Simulation summary

* MnPd$_{2}$PtNi$_{4}$ [P4/mmm]: MACE-MPA-0 (machine-learned potential) volume 13.1 Å³/atom
* Mg$_{2}$NiLi [Fm-3m]: HSE06 volume 15.8 Å³/atom
* ruthenium disulfide (RuS$_{2}$) [P6$_{3}$/mmc]: rev-vdW-DF2 volume 17.6 Å³/atom; vs measured: RuS2 (Pa-3): volume 14.72 Å³/atom (diffraction)
* PdSn [Pnma]: PBEsol volume 19.0 Å³/atom; vs measured: volume 18.74 Å³/atom (diffraction)
* Mg$_{6}$CuGa$_{2}$ [P-62m]: PBEsol volume 18.8 Å³/atom
* L12 VRh$_{3}$, +1.6% biaxial strain in the (001) plane: PET-MAD-S 1.6 (machine-learned potential) volume 13.6 Å³/atom; vs measured: unstrained VRh3 (Pm-3m): volume 13.55 Å³/atom (diffraction)
* Co$_{4}$PdCu [P-6], -0.8% uniaxial strain along [11-20]: EAM (force field) volume 11.9 Å³/atom
* TiTa$_{3}$B$_{4}$ [Pmm2]: PET-OMat-S (machine-learned potential) volume 11.2 Å³/atom
* AuCd-type MoPt, +1.5% biaxial strain in the (001) plane: PET-MAD-S 1.6 (machine-learned potential) volume 15.4 Å³/atom
* tantalum monoboride (TaB) [Fm-3m]: PET-OMAD-S (machine-learned potential) volume 11.9 Å³/atom; vs measured: TaB (Cmcm): volume 11.21 Å³/atom (diffraction)
* ScTiCu$_{2}$Si$_{2}$ [P2$_{1}$/m]: PET-OMAD-S (machine-learned potential) volume 14.3 Å³/atom
* C$_{6}$H$_{5}$N$_{3}$OS [P2$_{1}$], at 6 GPa: PBEsol+D3(BJ) volume 8.0 Å³/atom; vs measured: C6H5N3OS (P21) at ambient pressure: volume 10.86 Å³/atom (diffraction)
* W$_{3}$MoCu$_{2}$Al$_{10}$ [P4/mmm], +0.5% biaxial strain in the (001) plane: PET-OMat-S (machine-learned potential) volume 14.9 Å³/atom
* In2Si2O7 [C2/m], -3% biaxial strain in the (010) plane: MACE-MPA-0 (machine-learned potential) volume 12.1 Å³/atom; vs measured: unstrained In2Si2O7 (C2/m): volume 11.89 Å³/atom (300 K, diffraction)
* Li2Pt2Ga [Immm]: r2SCAN volume 15.7 Å³/atom
* Rb$_{3}$SbF$_{6}$ [R3], -2% biaxial strain in the (0001) plane: SevenNet-l3i5 (machine-learned potential) volume 21.8 Å³/atom